Computed values

According to hybrid DFT (HSE06), the scandium silver gallium sulfide ScAg2GaS4 (I-4, tetragonal) has a lattice parameter along the a axis of 5.767 angstrom, a cell parameter along the c axis of 11.13 angstrom, a crystal density of 4.117 g/cm³ and a mean nearest-neighbor separation of 2.380 angstrom.

According to DFT (r2SCAN), the sodium tantalum bismuth oxide Na2TaBiO6 (R3, rhombohedral) ((0001) biaxial strain, ε = -0.8%) has a lattice parameter along the a axis of 5.527 angstrom, a cell parameter along the c axis of 13.93 angstrom, a crystal density of 7.193 g/cm³, a mean nearest-neighbor separation of 2.049 angstrom, a distance from bismuth to the closest atom in its first coordination shell of 2.066 angstrom and a largest Bi–ligand distance in the first coordination shell of 2.103 angstrom.

At the DFT (r2SCAN) level, ZrGaAl2 (I4/mmm) (at 15 GPa) shows a lattice parameter along the a axis of 3.782 angstrom, a cell parameter along the c axis of 8.755 angstrom, a crystal density of 5.700 g/cm³, a mean nearest-neighbor separation of 2.674 angstrom, a distance from gallium to the closest atom in its first coordination shell of 2.674 angstrom and a largest Ga–ligand distance in the first coordination shell of 2.892 angstrom.

At the hybrid DFT (HSE06) level, the lithium thallium chloride Li2TlCl3 (Immm, orthorhombic) shows a lattice parameter along the a axis of 4.158 angstrom, a unit cell dimension b of 5.237 angstrom, a cell parameter along the c axis of 12.60 angstrom, a crystal density of 3.929 g/cm³ and a mean nearest-neighbor separation of 2.570 angstrom.

According to r²SCAN+D3(BJ), monoclinic GaTe (C2/m) (+1.5% uniaxial strain along [010]) has a lattice parameter along the a axis of 17.46 angstrom, a unit cell dimension b of 4.147 angstrom, a cell parameter along the c axis of 10.54 angstrom, a crystal density of 5.341 g/cm³, a mean nearest-neighbor separation of 2.541 angstrom and a distance from tellurium to the closest atom in its first coordination shell of 2.642 angstrom. Experimentally, GaTe (C2/m) has a = 17.404, b = 4.077, c = 10.456 Å (on the paper's own axes). Experimentally, unstrained GaTe (monoclinic, C2/m) has a density of 5.44 g/cm³.

According to DFT (r2SCAN), intermetallic V2Ir3Al (P4/mmm, tetragonal) has a lattice parameter along the a axis of 2.802 angstrom, a cell parameter along the c axis of 10.39 angstrom, a crystal density of 14.36 g/cm³, a mean nearest-neighbor separation of 2.618 angstrom and a mean Al–neighbor distance (12 nearest neighbors) of 2.661 angstrom.

At the DFT (r2SCAN) level, Hg3Zn2SeTe4 (R3m) shows a lattice parameter along the a axis of 4.453 angstrom, a cell parameter along the c axis of 54.93 angstrom, a crystal density of 6.981 g/cm³ and a mean nearest-neighbor separation of 2.697 angstrom.

At the hybrid DFT (HSE06) level, the calcium aluminum gallium oxide CaAlGa3O7 (P1, triclinic) (under uniaxial strain of +2% in the [010] direction) shows a lattice parameter along the a axis of 5.566 angstrom, a unit cell dimension b of 8.101 angstrom, a cell parameter along the c axis of 7.896 angstrom, a crystal density of 4.020 g/cm³, a mean nearest-neighbor separation of 1.838 angstrom and a distance from oxygen to the closest atom in its first coordination shell of 1.730 angstrom.

At the DFT (r2SCAN) level, gallium orthotantalate (GaTaO4) (C2/m, monoclinic) shows a lattice parameter along the a axis of 12.49 angstrom, a unit cell dimension b of 3.803 angstrom, a cell parameter along the c axis of 6.599 angstrom, a crystal density of 7.008 g/cm³, a mean nearest-neighbor separation of 1.888 angstrom and a cell angle beta (conventional cell) of 107.9 degrees.

At the DFT (r2SCAN) level, AgCuAl2O4 (P-6m2) (-0.5% biaxial strain in the (0001) plane) shows a lattice parameter along the a axis of 2.848 angstrom, a cell parameter along the c axis of 11.80 angstrom, a crystal density of 5.796 g/cm³, a mean nearest-neighbor separation of 1.915 angstrom, a distance from oxygen to the closest atom in its first coordination shell of 1.865 angstrom and a largest O–ligand distance in the first coordination shell of 2.112 angstrom.

According to r²SCAN+D3(BJ), the tantalum sulfide Ta3S2 (I4/mmm, tetragonal) has a lattice parameter along the a axis of 3.304 angstrom, a cell parameter along the c axis of 15.60 angstrom, a crystal density of 11.84 g/cm³, a mean nearest-neighbor separation of 2.567 angstrom and a mean S–neighbor distance (5 nearest neighbors) of 2.567 angstrom.

According to DFT (r2SCAN), the gallium aluminum phosphide GaAl4P5 (I-4, tetragonal) has a lattice parameter along the a axis of 8.655 angstrom, a cell parameter along the c axis of 5.474 angstrom, a crystal density of 2.693 g/cm³, a mean nearest-neighbor separation of 2.370 angstrom, a distance from phosphorus to the closest atom in its first coordination shell of 2.369 angstrom and a largest P–ligand distance in the first coordination shell of 2.371 angstrom.

According to hybrid DFT (HSE06), BSi2P (I-42d) has a lattice parameter along the a axis of 4.957 angstrom, a cell parameter along the c axis of 9.847 angstrom, a crystal density of 2.689 g/cm³, a mean nearest-neighbor separation of 2.081 angstrom, a distance from boron to the closest atom in its first coordination shell of 2.011 angstrom and a largest B–ligand distance in the first coordination shell of 2.011 angstrom.

According to DFT (r2SCAN), NiPt (R-3m) (+0.75% biaxial strain in the (10-10) plane) has a lattice parameter along the a axis of 2.693 angstrom, a cell parameter along the c axis of 12.81 angstrom, a crystal density of 15.61 g/cm³, a mean nearest-neighbor separation of 2.644 angstrom, a distance from nickel to the closest atom in its first coordination shell of 2.644 angstrom and a largest Ni–ligand distance in the first coordination shell of 2.720 angstrom.

According to DFT (r2SCAN), calcium monoaluminate (CaAl2O4) (P21/m, monoclinic) (under uniaxial strain of -2.4% in the [100] direction) has a lattice parameter along the a axis of 5.426 angstrom, a unit cell dimension b of 3.790 angstrom, a cell parameter along the c axis of 7.050 angstrom, a crystal density of 3.689 g/cm³, a mean nearest-neighbor separation of 1.928 angstrom and a distance from oxygen to the closest atom in its first coordination shell of 1.857 angstrom. In experiments on CaAl2O4 (P21/m), a = 5.556, b = 3.763, c = 7.056 Å (on the paper's own axes). In experiments on unstrained CaAl2O4 (monoclinic, P21/c), the density is 2982 kg/m³, or 2.982 g/cm³.

At the DFT (r2SCAN) level, Ga4As2BiP (I-4) (+1.6% biaxial strain in the (110) plane) shows a lattice parameter along the a axis of 5.801 angstrom, a cell parameter along the c axis of 11.73 angstrom, a crystal density of 5.628 g/cm³, a mean nearest-neighbor separation of 2.470 angstrom, a distance from gallium to the closest atom in its first coordination shell of 2.415 angstrom and a largest Ga–ligand distance in the first coordination shell of 2.693 angstrom.

According to DFT (r2SCAN), MnRh (Pm-3m) has a lattice parameter along the a axis of 3.022 angstrom, a crystal density of 9.493 g/cm³, a mean nearest-neighbor separation of 2.617 angstrom, a distance from manganese to the closest atom in its first coordination shell of 2.617 angstrom and a largest Mn–ligand distance in the first coordination shell of 2.617 angstrom. Experimentally, it has a = 3.051 Å (β (CsCl type), quenched from 900/550 °C).

According to r²SCAN+D3(BJ), indium(II) telluride (InTe) (R-3m, rhombohedral) has a lattice parameter along the a axis of 4.322 angstrom, a cell parameter along the c axis of 26.75 angstrom, a crystal density of 5.580 g/cm³ and a mean nearest-neighbor separation of 2.813 angstrom. Experiment gives InTe (I4/mcm) a density of 6.29 g/cm³ (298 K).

At the DFT (r2SCAN) level, MgCd3S2Se2 (R-3m, rhombohedral) shows a lattice parameter along the a axis of 3.896 angstrom, a cell parameter along the c axis of 38.31 angstrom, a crystal density of 5.774 g/cm³ and a mean nearest-neighbor separation of 2.742 angstrom.

According to DFT (r2SCAN), Rb2CaCl2I2 (I4/mmm, tetragonal) ((001) biaxial strain, ε = +1%) has a lattice parameter along the a axis of 5.432 angstrom, a cell parameter along the c axis of 18.51 angstrom, a crystal density of 3.257 g/cm³, a mean nearest-neighbor separation of 3.096 angstrom, a distance from calcium to the closest atom in its first coordination shell of 2.716 angstrom and a largest Ca–ligand distance in the first coordination shell of 2.716 angstrom.

According to DFT (r2SCAN), the hafnium ruthenium antimonide HfRu2Sb (P4/mmm, tetragonal) has a lattice parameter along the a axis of 4.371 angstrom, a cell parameter along the c axis of 3.478 angstrom, a crystal density of 12.55 g/cm³ and a mean nearest-neighbor separation of 2.793 angstrom.

According to DFT (r2SCAN), AlB2N3 (P3m1, trigonal) (under uniaxial strain of -0.5% in the [11-20] direction) has a lattice parameter along the a axis of 2.752 angstrom, a cell parameter along the c axis of 6.766 angstrom, a crystal density of 3.403 g/cm³, a mean nearest-neighbor separation of 1.591 angstrom, a distance from nitrogen to the closest atom in its first coordination shell of 1.522 angstrom and a strain averaged over the two transverse directions of 0.094 %.

According to hybrid DFT (HSE06), the yttrium scandium aluminum nitride YScAlN3 (C2/m, monoclinic) has a lattice parameter along the a axis of 10.49 angstrom, a unit cell dimension b of 3.196 angstrom, a cell parameter along the c axis of 8.985 angstrom, a crystal density of 4.921 g/cm³, a mean nearest-neighbor separation of 2.145 angstrom and a cell angle beta (conventional cell) of 114.6 degrees.

According to HSE06+D3, the copper tin bromide Cu2SnBr6 (R-3, rhombohedral) (at a pressure of 4 GPa) has a lattice parameter along the a axis of 6.506 angstrom, a cell parameter along the c axis of 17.60 angstrom, a crystal density of 5.598 g/cm³ and a mean nearest-neighbor separation of 2.389 angstrom.

At the hybrid DFT (HSE06) level, Ag2CdSiSeTe3 (Cm, monoclinic) ((100) biaxial strain, ε = -1.2%) shows a lattice parameter along the a axis of 8.726 angstrom, a unit cell dimension b of 8.712 angstrom, a cell parameter along the c axis of 7.515 angstrom, a crystal density of 5.705 g/cm³, a mean nearest-neighbor separation of 2.525 angstrom and a distance from silicon to the closest atom in its first coordination shell of 2.293 angstrom.

According to DFT (r2SCAN), calcium metastannate (CaSnO3) (Imma, orthorhombic) has a lattice parameter along the a axis of 5.640 angstrom, a unit cell dimension b of 7.916 angstrom, a cell parameter along the c axis of 5.608 angstrom, a crystal density of 5.486 g/cm³, a mean nearest-neighbor separation of 2.106 angstrom and a mean Ca–neighbor distance (5 nearest neighbors) of 2.397 angstrom. Measurements on CaSnO3 (perovskite type, Pnma) find a density of 5.572 g/cm³ (X-ray cell volume).

According to DFT (r2SCAN), the beryllium zinc selenide BeZnSe2 (Pmn21, orthorhombic) has a lattice parameter along the a axis of 3.819 angstrom, a unit cell dimension b of 7.681 angstrom, a cell parameter along the c axis of 5.410 angstrom, a crystal density of 4.862 g/cm³, a mean nearest-neighbor separation of 2.282 angstrom and a shortest interatomic distance involving Zn of 2.423 angstrom.

According to DFT (r2SCAN), LaRu2SiAs (I4mm) (at 2 GPa) has a lattice parameter along the a axis of 4.208 angstrom, a cell parameter along the c axis of 10.12 angstrom, a crystal density of 8.232 g/cm³, a mean nearest-neighbor separation of 2.556 angstrom, a distance from lanthanum to the closest atom in its first coordination shell of 3.252 angstrom and a largest La–ligand distance in the first coordination shell of 4.208 angstrom.

According to DFT (r2SCAN), the strontium tin lead silicide Sr2SnPbSi (Pm, monoclinic) ((010) biaxial strain, ε = -2.4%) has a lattice parameter along the a axis of 4.074 angstrom, a unit cell dimension b of 4.806 angstrom, a cell parameter along the c axis of 7.956 angstrom, a crystal density of 5.832 g/cm³, a mean nearest-neighbor separation of 2.934 angstrom and a distance from lead to the closest atom in its first coordination shell of 2.659 angstrom.

According to DFT (r2SCAN), the scandium aluminum nitride ScAl3N4 (Amm2, orthorhombic) (under uniaxial strain of -2.4% in the [010] direction) has a lattice parameter along the a axis of 3.166 angstrom, a unit cell dimension b of 6.236 angstrom, a cell parameter along the c axis of 9.158 angstrom, a crystal density of 3.341 g/cm³, a mean nearest-neighbor separation of 1.907 angstrom and a distance from scandium to the closest atom in its first coordination shell of 2.021 angstrom.

According to DFT (r2SCAN), cobalt arsenide sulfide (CoAsS) (Pmn21, orthorhombic) has a lattice parameter along the a axis of 3.466 angstrom, a unit cell dimension b of 4.585 angstrom, a cell parameter along the c axis of 5.547 angstrom, a crystal density of 6.250 g/cm³, a mean nearest-neighbor separation of 2.269 angstrom and a distance from sulfur to the closest atom in its first coordination shell of 2.246 angstrom. As measured, CoAsS (cobaltite, Pca21) has a density of 6.33 g/cm³ (from specific gravity).

According to DFT (r2SCAN), the indium aluminum oxide InAlO2 (P63/mmc, hexagonal) has a lattice parameter along the a axis of 2.897 angstrom, a cell parameter along the c axis of 12.90 angstrom, a crystal density of 6.157 g/cm³ and a mean nearest-neighbor separation of 2.012 angstrom.